According to PET-OMAD-S (machine-learned potential), GaIn2As3 (space group P3m1, no. 156) has a bulk modulus of 55 GPa. According to DFT-PBEsol, Ga2PAs (space group Pmn21, no. 31) (cell parameters taken from In2PAs) has a bulk modulus of 21 GPa. According to MACE-MPA-0 (machine-learned potential), Al2RuB6 (space group R-3m, no. 166) has a bulk modulus of 235 GPa. As measured, Na2O (Fm-3m) has a bulk modulus of 55.6 GPa (synchrotron powder X-ray diffraction in a diamond anvil cell). At the DFT (LDA) level, sodium oxide (Na2O) (space group Fm-3m, no. 225) shows a bulk modulus of 58 GPa. According to DFT-PBE, Hf2SrBaO6 (space group Fm-3m, no. 225) has a bulk modulus of 158 GPa. According to SevenNet-l3i5 (machine-learned potential), ZrCdH3 (space group Cmcm) has a bulk modulus of 62 GPa. At the DFT-PBEsol level, BaSrHfPbO6 (space group P42/mmc) shows a bulk modulus of 146 GPa. According to SevenNet-l3i5 (machine-learned potential), Al2Cu3Co3 (space group R-3m, no. 166) has a bulk modulus of 178 GPa. According to SevenNet-0 (machine-learned potential), CsNaBeF4 (space group P63) has a bulk modulus of 23 GPa. At the PET-OMat-S (machine-learned potential) level, PtPdSi (space group I-4m2) (remark: doubtful) shows a bulk modulus of 172 GPa. According to PET-OMat-S (machine-learned potential), TiScN2 (space group P4/mmm, no. 123) has a bulk modulus of 226 GPa. At the DFT-PBE level, TlPbI3 (space group Pm-3m) shows a bulk modulus of 15 GPa. According to MACE-MPA-0+D3(BJ) (machine-learned potential), ZnMgSe2 (space group P3m1, no. 156) has a bulk modulus of 55 GPa. Measurements on HgSe (F-43m) find a bulk modulus of 50 GPa. At the DFT (LDA) level, rock-salt mercury selenide shows a bulk modulus of 81 GPa. At the PET-OMAD-S (machine-learned potential) level, Ga2NaLi2 (space group I4/mmm, no. 139) shows a bulk modulus of 24 GPa. According to PET-OMat-S (machine-learned potential), HgB2CGe (space group Pmn21, no. 31) has a bulk modulus of 84 GPa. In experiments on Pd (Fm-3m), the bulk modulus is 193.06 GPa (cubic, 298 K). At the DFT (LDA) level, Pd (space group Fm-3m) shows a bulk modulus of 227 GPa. According to PET-OMat-S (machine-learned potential), EuZnSiSe4 (space group Ama2) has a bulk modulus of 31 GPa. At the PET-OMat-S (machine-learned potential) level, Cu2CdMgO4 (space group R3m, no. 160) shows a bulk modulus of 112 GPa. At the MACE-MPA-0 (machine-learned potential) level, Ni11Fe4Mn (space group Cm, no. 8) shows a bulk modulus of 191 GPa. At the DFT (r2SCAN) level, V2SiC (space group P4/mmm) shows a bulk modulus of 198 GPa. At the PET-MAD-S 1.6+D3(BJ) (machine-learned potential) level, TaNbSb2 (space group Imm2) shows a bulk modulus of 123 GPa. According to PET-OMat-S (machine-learned potential), Ru2TaTi (space group P4/mmm, no. 123) has a bulk modulus of 225 GPa. At the MACE-MPA-0 (machine-learned potential) level, NiCrLa2O6 (space group Fm-3m, no. 225) shows a bulk modulus of 191 GPa.